Computed values

Compound & Space group & Case & Functional & Remark & Result & observed \\
\hline
AgBSe2 & No. 2 & freestanding sheet, layer number N = 1 & N12-SX & - & calculated band-gap energy 2.4 eV & - \\
ordered K0.5Na0.5AlSi & No. 99 & neutral missing Na atom (VNa), 48 atoms per supercell & r²SCAN & - & largest displacement of a host atom 0.114 Å & - \\
KSnBr3 & No. 63 & (1 0 0) surface, t_film = 8.6 Å & HISS & - & calculated band-gap energy 3.1 eV & - \\
RbHS & P21/m & (010) surface, 5.0 Å film & evGW0@r2SCAN & doubtful & calculated band-gap energy 6.7 eV & - \\
Sc2IrCu & P4/mmm & neutral Sc vacancy, 32-atom cell, from the pure elements & HSE06 & doubtful: it includes the strain energy of another functional's geometry & defect formation energy 3.4 eV & - \\
Mg3Y3RhCuZn & No. 143 & neutral Rh on the Mg site (RhMg), 27 atoms per supercell & r²SCAN & - & average nearest-neighbor outward relaxation at the defect site -0.086 Å; largest displacement of a host atom 0.194 Å & - \\
Y3PtAu2In3 & No. 189 & - & PBEsol & - & lowest q = 0 optical phonon frequency ν_opt (minus sign if imaginary) 76.08 cm-1 & - \\
CaGeO3 & No. 15 & neutral Ca on the Ge site (CaGe), 40 atoms per supercell & r²SCAN & - & largest on-site spin moment 0.750 μB & - \\
ordered SrZn2In0.5Al1.5 & No. 21 & Li dopant on a Zn site (LiZn) (site 2 of 3), on 1 of 12 sublattice sites & HSE06 & - & D(E) averaged from about 0.4 eV below to about 0.4 eV above EF 0.346 states/eV per atom & - \\
Na2ZnSnS4 & I-42m & - & LDA & - & electron band mass 0.23 m_e & - \\
wolframite-type MgMoO4 & - & Cd dopant on a Mo site (CdMo), on 1 of 4 sublattice sites & MN15 & - & calculated largest energy gap near the Fermi level 4.247 eV; calculated energy gap between occupied and unoccupied states 4.247 eV; net μ_spin per cell 4 μB; largest on-site spin moment 0.749 μB & MgMoO4 (C2/m): optical gap = 4.97 eV (the energy at which the edge's Urbach tails converge, from 100 to 500 K, by optical absorption, on a single crystal) \\
double perovskite MgSm2IrO6 & - & (0 1 0) surface, t_film = 8.4 Å & PBEsol & - & net spin moment 0.9 Bohr magnetons per atom & - \\
HfTi2N & No. 65 & Pb dopant on a Ti site (PbTi), on 1 of 18 sublattice sites & LDA & - & D(E) averaged from about 0.4 eV below to about 0.4 eV above EF 0.628 states/eV per atom & - \\
Sr3Ga4 & No. 71 & (1 0 0) surface, t_film = 10.7 Å & PBEsol & - & D(E) averaged from about 0.2 eV below to about 0.2 eV above EF 0.803 states/eV per atom & - \\
Ba3Mg2As4 & C2/m & Rb substituting for Ba (6-fold site), 1 in 12 & HSE06 & - & calculated energy gap between occupied and unoccupied states 0.000 eV & - \\
K2HOBr & No. 11 & - & HSE06 & - & calculated band-gap energy 5.1 eV & - \\
Cs3H2F & No. 139 & (1 0 0) surface, t_film = 10.8 Å & rSCAN & - & ionization potential 3.0 eV & - \\
Y3Rh2PdIn3 & P-62m & (10-10) surface, 12.9 Å film & SCAN+rVV10 & doubtful: it includes the strain energy of another functional's geometry & γ_surf 1.6 J m⁻² & - \\
In2S3 & I41/amd & Se substituting for S (site 1 of 3), 1 in 24 & PBEsol & - & calculated largest energy gap near the Fermi level 0.838 eV; calculated energy gap between occupied and unoccupied states 0.838 eV & undoped In2S3 (I41/amd): band gap = 1.96 eV \\
ScRh2CoC & P4/mmm & Fe substituting for Co, 1 in 6 & PBEsol & - & a 4.058 Å; unit cell dimension c 3.761 Å; ⟨dNN⟩ (dopant site, 2-fold coordination) 1.876 Å; per-atom volume change ΔV/V0 0.066 % & - \\
Ge & No. 136 & (1 1 0) surface, H-passivated thin film, t = 9.2 Å & PBEsol & - & γ (relative to bulk and molecular H2) 0.313 J m⁻² & - \\
Ti2TaCo3 & No. 123 & (1 0 1) surface, t_film = 5.5 Å & r²SCAN & - & γ_surf 2.6 J m⁻² & - \\
Y4Lu4C3N & C2/m & - & PET-MAD-S 1.6 (machine-learned potential) & - & transverse elastic wave velocity in the polycrystal 2.177 km/s; elastic-constant Debye temperature TD 258.2 K & - \\
Au2Cu8Ge & C2/m & (110) surface, 9.6 Å film & HSE06 & - & E_vac − EF 4.4 eV & - \\
Au3Cu7 & No. 12 & (1 0 0) surface, t_film = 6.6 Å & r²SCAN & - & γ_surf 1.5 J m⁻² & - \\
La2RhSi3 & No. 191 & neutral N interstitial (N_i), 24 atoms per supercell & r²SCAN & - & largest displacement of a host atom 0.329 Å & - \\
alpha-LiN3 & - & (0 1 0) surface, t_film = 9.9 Å & PBEsol+D3(BJ) & doubtful: it includes the strain energy of another functional's geometry & γ_surf 0.5 J m⁻² & - \\
DyAgSn & No. 186 & - & SCAN+rVV10 & - & spin polarization near the Fermi level -91.36 %; largest on-site spin moment 4.781 μB & - \\
Mg3Pb3P2TeO14 & No. 150 & Si dopant on a P site (SiP), on 1 of 4 sublattice sites & r2SCAN+rVV10 & - & net μ_spin per cell 1 μB; largest on-site spin moment 0.127 μB & - \\
Ba2TiNbO6 & No. 225 & neutral Ti interstitial (Ti_i), 40-atom simulation cell, with respect to the elemental phases & LDA & doubtful: it includes the strain energy of another functional's geometry & defect formation energy 4.3 eV & - \\
Sr2Pd4GeBi3 & No. 115 & neutral missing Sr atom (VSr), 30 atoms per supercell & HSE12 & - & D(E) averaged from about 0.4 eV below to about 0.4 eV above EF 0.390 states/eV per atom & - \\
hexagonal Gd2O2S & No. 164 & (10-11) surface, t_film = 5.9 Å & r²SCAN & - & net spin moment 2.8 Bohr magnetons per atom & - \\